HSE06 hybrid DFT predicts that In$_2$MnZr$_2$Se$_6$ (010) (C2/m) (d$_{slab}$ = 11.3 Å) has an E$_{vac}$ − E$_{CBM}$ of 4.3 eV.

DFT (PBEsol) gives a neutral H interstitial in In4GaP5 (I-4) (30-atom cell, from the pure elements) an E$_f$ of 1.7 eV.

DFT (PBEsol) predicts that Cd$_3$O$_2$Cl$_2$ (001) (P2$_1$/c) (d$_{slab}$ = 8.9 Å) has an ionization potential (IP) of 6.5 eV.

HSE06 hybrid DFT gives a (001)-oriented film of Ba$_2$Sr$_2$Zn (≈13-Å-thick layer with the outermost Sr substituted by Ca, indices in the ordered crystal's lattice basis) an electronic density of states near the Fermi level (within about 0.2 eV) of 1.130 states/eV per atom.

HISS predicts that an ultrathin sheet of TiS$_3$ (Cmcm) (3 ML) has a calculated band gap E$_g$ of 1.4 eV. When bulk TiS3 (P21/m) is measured, the band gap is 0.9 eV (77 K, photocurrent spectroscopy).

DFT-LDA predicts that SnGe$_3$Pb$_3$C$_3$ (R3m) has a calculated band gap E$_g$ of 0.0 eV.

DFT (PBEsol) gives NiAgCu$_2$ (11$\bar{2}$0) (R3m) (d$_{slab}$ = 7.9 Å) a total magnetic moment per atom of 0.1 μ_B/atom.

HSEsol gives an ultrathin sheet of MnPt$_2$Se$_6$ (C2/m) (2 ML) an E$_{vac}$ − E$_{CBM}$ of 5.1 eV.